We ran PET-OMat-S (machine-learned potential) on NiAs-type niobium monosulfide in P6₃/mmc and found that its volume is 15.7 Å³ per atom. In experiments on it, the volume is 15.42 Å³/atom (diffraction).
We ran MACE-MPA-0+D3(BJ) (machine-learned potential) on tetragonal ordered K₁.₅Rb₀.₅CuAuCl₂Br₄ in P-4m2 and found that its volume is 29.3 Å³ per atom.
When Bi substituting for Si (5-fold site) in Ca2Pt7GaSi3 in I-4m2 (1 in 6) is calculated with r2SCAN+SOC (remark: doubtful: it includes the strain energy of another functional's geometry), the substitution energy is 2.91 eV.
We ran HSE on tetragonal Mg₅PdAg₄ (101) in P4/mmm (12.7 Å thick film) (remark: doubtful: it includes the strain energy of another functional's geometry) and found that its surface energy is 1.09 J/m².
We ran r2SCAN+D3(BJ)-ATM on the (11-20) surface of SrRh2Zn in R-3m (10.9 Å film) and found that its surface energy is 1.42 J/m².
We ran GGA-PBEsol on the point defect Mo_Al in Rh2O3(II)-type alumina (6.25% Mo-doped) (remark: doubtful: the cell isn't fully relaxed) and found that its net spin moment of the cell is 3 μB and its largest spin moment on one atom is 1.739 μB.
When monoclinic ordered In₀.₅Al₀.₅As₀.₆₂₅Sb₀.₃₇₅ in Cm is calculated with PET-OMAD-S (machine-learned potential), the bulk modulus is 53 GPa.
We ran r²SCAN on monoclinic Hf₄Ti₂PdSb in Pm and found that its calculated band gap is 0.00 eV.